At the PBE+SOC level, tetragonal Cd2SeTe [#115] (-1.6% biaxial strain in the (001) plane) shows a strain energy Es of 1.960 meV atom⁻¹ and a mean in-plane normal stress in the tension-positive convention of -0.597 GPa.

At the r2SCAN level, orthorhombic SrCaTiMnO6 [#47] shows a computed band gap of 0.54 eV.

At the PBE level, monoclinic Ti5SnN6 [#12] shows a unit-cell edge length a of 15.86 Å, a lattice parameter b of 3.050 Å, a unit-cell parameter c of 5.396 Å, a crystal density of 5.980 g/cc, an average nearest-neighbor distance ⟨dNN⟩ of 2.133 Å and a lattice parameter β (conventional cell) of 109.8 deg.

At the PBEsol level, monoclinic aluminum orthophosphate (AlPO4) [#4] shows a formation energy per atom of -2.73 eV atom⁻¹. Experimentally, AlPO4 (phase not stated) has a formation enthalpy of -2.9949 eV/atom (single crystal, 298 K).

At the PBEsol level, cubic Ba2SbVO6 [#225] shows a computed band gap of 0.00 eV.

At the GW (G0W0 from PBE) level, cubic lanthanum aluminum oxide [#221] (+2.25% shear strain between [110] and [001]) shows a computed band gap of 4.53 eV. In the lab, unstrained LaAlO3 (perovskite) shows a band gap of 5.6 eV (d-state bandgap).

According to PBEsol, GaAlCO [P63mc] has an atomic volume of 10.6 Å³ per atom.

According to PBEsol, tetragonal LiBiCr4O8 [#119] (+3.6% uniaxial strain along [100]) has an atomic volume of 11.1 Å³ per atom.

At the PBEsol level, hexagonal Ru6AgNi [#187] shows an atomic volume of 13.4 Å³ per atom.

According to PET-OMat-S (machine-learned potential), grattarolaite (Fe3PO7) (remark: not the ground state) has an atomic volume of 12.1 Å³ per atom. In the lab, it shows a volume of 11.54 Å³/atom (diffraction).

According to PBEsol, BiFeO3 [R3c] (-0.5% biaxial strain in the (0001) plane) (remark: not the ground state) has an electronic density of states near the Fermi level (within about 0.2 eV) of 0.599 states/eV per atom, a spin polarization P close to the Fermi level of -64.41 %, a largest single-site spin moment (m_max) of 2.764 Bohr magnetons, a strain energy Es of 0.600 meV atom⁻¹ and a mean in-plane normal stress in the tension-positive convention of -1.362 GPa. Experimentally, unstrained BiFeO3 (rhombohedrally distorted perovskite, R3c) has an ordered moment of 4.11 μB (single crystal, for Fe).

According to PBE, In2AlSb2As [P3m1] (remark: without LO-TO splitting) has a top zone-centre optical mode of 331 1/cm.

According to r2SCAN, tetragonal ThCo2Sn2 [#129] (spins alternating (110) planes) has an electronic density of states near the Fermi level (within about 0.2 eV) of 0.788 states/eV per atom, a spin polarization P close to the Fermi level of -2.12 % and a largest single-site spin moment (m_max) of 1.036 Bohr magnetons.

At the PET-OMAD-S (machine-learned potential) level, K5SCl3 [P-62m] shows a frequency of the lowest Γ-point optical mode (negative values denote imaginary frequencies) of -50.23 1/cm.

According to LDA, monoclinic In2Al2NAs3 [#6] has a minimum distance from As to its nearest neighbors of 2.411 Å and a maximum first-shell As–neighbour separation r_max of 2.642 Å.

According to PBE, trigonal Rb5Au3 [#156] has a crystal density of 3.665 g/cc, an average nearest-neighbor distance ⟨dNN⟩ of 3.450 Å, a unit-cell edge length a of 4.844 Å, a unit-cell parameter c of 22.70 Å and an avg. 1NN shell distance (Au site) of 3.169 Å.

At the r2SCAN level, trigonal CoAl2 [#164] shows a net spin moment of 0.29 Bohr magnetons per atom.

According to MACE-MPA-0 (machine-learned potential), rhombohedral TiSiC2 [#160] has an atomic volume of 11.8 Å³ per atom.

According to PBEsol, orthorhombic Zr2NiAuIn [#65] has a formation energy per atom of -0.57 eV atom⁻¹.

At the GFN1-xTB (tight binding) level, In2PAs [Pmn21] (-0.5% uniaxial strain along [100]) shows a strain energy Es of 0.134 meV atom⁻¹ and a uniaxial stress σ (positive in tension) of -0.268 GPa.

According to TPSS, rhombohedral Ge3Si7 [#160] has a computed lowest direct bandgap of 1.097 eV.

According to HSE06, 27R-carborundum (+1.5% uniaxial strain along [0001]) has a computed lowest direct bandgap of 4.188 eV. In experiments on unstrained SiC (3C, F-43m), the smallest direct gap is 6.0 eV (298 K).

According to PBE, La2MnAlO6 [P4/mmm] has a formation energy per atom of -2.90 eV atom⁻¹.

At the LDA level, a nanosheet of WReS3Se shows an electronic density of states near the Fermi level (within about 0.2 eV) of 0.538 states/eV per atom.